SrSc2O4 [Cmcm, #63], neutral O vacancy defect (next to 4 Sc), calculated in a cell of 42 atoms; HSE; calculated width of the largest electronic gap close to EF: 2.814 eV; calculated HOMO-LUMO gap: 1.244 eV
LaPdMnGe2 [I-4m2, #119]; GGA-PBEsol; C13: 83.81 GPa; C33: 158.1 GPa; C44: 59.46 GPa; maximum site-projected spin moment: 3.361 μB; VRH Poisson's ratio: 0.293; polycrystalline longitudinal sound velocity: 4.712 km/s
FeNb2Te3S3 [Cm, #8]; PBEsol+DMFT; largest local d moment surviving at long times in the paramagnet: 2.194 μB; largest equal-time local magnetic moment of any d shell: 2.457 μB
Mg14CrGa [P-6m2, #187]; optB88-vdW; electronic density of states near the Fermi level (within about 0.4 eV): 0.394 states/eV per atom; spin polarisation of the electronic states near the Fermi level: -9.60 %; maximum site-projected spin moment: 4.039 μB
Ca3MgO12 [C2, #5]; r²SCAN; E_f: -1.5 eV/atom
Ti2CSb [R-3m, #166], B substitutional on C, on 1 of 7 sublattice sites; r2SCAN+SOC; electronic density of states near the Fermi level (within about 0.4 eV): 0.771 states/eV per atom
BaSiGe [P2/c]; HSE; electronic density of states near the Fermi level (within about 0.4 eV): 0.156 states/eV per atom
ordered Mg0.25Cd0.5Hg0.25Te [Amm2, #38], neutral Te vacancy defect (next to 2 Cd and 2 Mg), calculated in a cell of 32 atoms; TASK; calculated width of the largest electronic gap close to EF: 1.481 eV; calculated HOMO-LUMO gap: 1.481 eV
Ca5InSi2 [Fmmm], neutral Si interstitial, 32-atom cell; r2SCAN+SOC; electronic density of states near the Fermi level (within about 0.4 eV): 0.505 states/eV per atom
Ca6Zn5Sn [Immm]; HSE; electronic density of states near the Fermi level (within about 0.4 eV): 0.458 states/eV per atom
Pd7SnSb2 [Fmmm, #69], Ge substitutional on Sb, on 1 of 6 sublattice sites; SOGGA; electronic density of states near the Fermi level (within about 0.4 eV): 0.345 states/eV per atom
Hf2FeSi2 [C2/m, #12], neutral interstitial He, 30-atom cell, chemical potentials of the pure elements; MACE-MPA-0 (machine-learned potential); energy of formation: 0.6 eV
TiCuAl4 [I4/mmm, #139], Ge substitutional on Al, x_Ge = 6.25%; GGA-PBEsol; electronic density of states near the Fermi level (within about 0.4 eV): 0.747 states/eV per atom
Hf5Te4 [I4/m, #87], Ag substitutional on Hf (13-fold site), on 1 of 15 sublattice sites; vdW-DF-cx; electronic density of states near the Fermi level (within about 0.4 eV): 0.608 states/eV per atom
ordered Cd0.2Zn0.8S0.6Te0.4 (010) [Imm2, #44], film thickness 8.1 Å; HISS+SOC; calculated min. direct gap: 2.156 eV
SrCu4As2 [P4_2/mnm, #136], Mg substitutional on Cu, on 1 of 16 sublattice sites; HSE; electronic density of states near the Fermi level (within about 0.4 eV): 0.135 states/eV per atom
La2Pd3AuSb4 [P-4m2], neutral Au-on-La antisite, 30-atom cell, from the pure elements; PET-OMAD-S (machine-learned potential) (remark: doubtful: it relaxed to a cell whose proportions differ from the given one's by over 8%); energy of formation: 4.1 eV
SrHOBr [C2/m, #12], N substitutional on O, on 1 of 8 sublattice sites; GGA-PBEsol; substitutional energy: 5.3 eV
Au [Im-3m]; r²SCAN; cell parameter a: 3.277 Å
MgIn2P2 [P6_3/mmc, #194]; MACE-MPA-0 (machine-learned potential); volume per atom: 23 A^3/atom
Co13Ga3 [Amm2, #38]; EV93; electronic density of states near the Fermi level (within about 0.4 eV): 1.051 states/eV per atom; spin polarisation of the electronic states near the Fermi level: -65.45 %; maximum site-projected spin moment: 1.710 μB
Mg2Ir2Al (100) [Immm, #71], film thickness 3.9 Å; GGA-PBEsol; electronic density of states near the Fermi level (within about 0.2 eV): 1.189 states/eV per atom
ordered CuIn0.5Al0.5SSe [C2, #5], P substitutional on Se, on 1 of 10 sublattice sites; HSE (remark: doubtful: the cells may be in different spin or electronic states, so their differences needn't come from the stated change); calculated width of the largest electronic gap close to EF: 1.589 eV; calculated HOMO-LUMO gap: 0.000 eV
CrCo2Zn2 [I4/mmm, #139], neutral Cr-on-Zn antisite, calculated in a cell of 25 atoms; r²SCAN (remark: doubtful); average displacement of first-nearest-neighbor atoms away from the defect site: -0.005 Å; maximum host-atom displacement: 0.079 Å
Y10Ga3Bi3 [P-62m, #189], Sc substitutional on Y (next to 3 Bi, 2 Ga and 10 Y), on 1 of 20 sublattice sites; r2SCAN+SOC (remark: doubtful: it includes the strain energy of another functional's geometry); substitutional energy: 0.3 eV
TaMn2Si [Fm-3m], Zn substituting for Si, 1 in 8; PET-OMat-S (machine-learned potential); substitutional energy: 1.7 eV
Ag3Cu3P2S8 [P1], Zn substituting for Cu (site 2 of 3), 1 in 6; DD-r2SCANH; calculated HOMO-LUMO gap: 1.202 eV; total magnetization of the cell: 1 μB; maximum site-projected spin moment: 0.238 μB
WAl5 [P6_322, #182], Lu substitutional on W, on 1 of 8 sublattice sites; r²SCAN (remark: doubtful); substitutional energy: 1.0 eV
LiMnIrO6 [P312, #149]; PET-OMat-S (machine-learned potential); bulk modulus B: 57 GPa
MoO3-II, Pd substitutional on Mo, on 1 of 8 sublattice sites; HSE; calculated width of the largest electronic gap close to EF: 2.383 eV; calculated HOMO-LUMO gap: 2.383 eV; total magnetization of the cell: 2 μB; maximum site-projected spin moment: 0.857 μB [measured: undoped MoO3 (orthorhombic layered, Pnma): band gap = 3.0 eV]
Zr8C4N [R-3m, #166]; PET-MAD-S 1.6 (machine-learned potential); bulk modulus B: 133 GPa
Cs2RbInI4 [P2/m, #10], Mg substitutional on In, on 1 of 4 sublattice sites; r²SCAN; total magnetization of the cell: 1 μB; maximum site-projected spin moment: 0.604 μB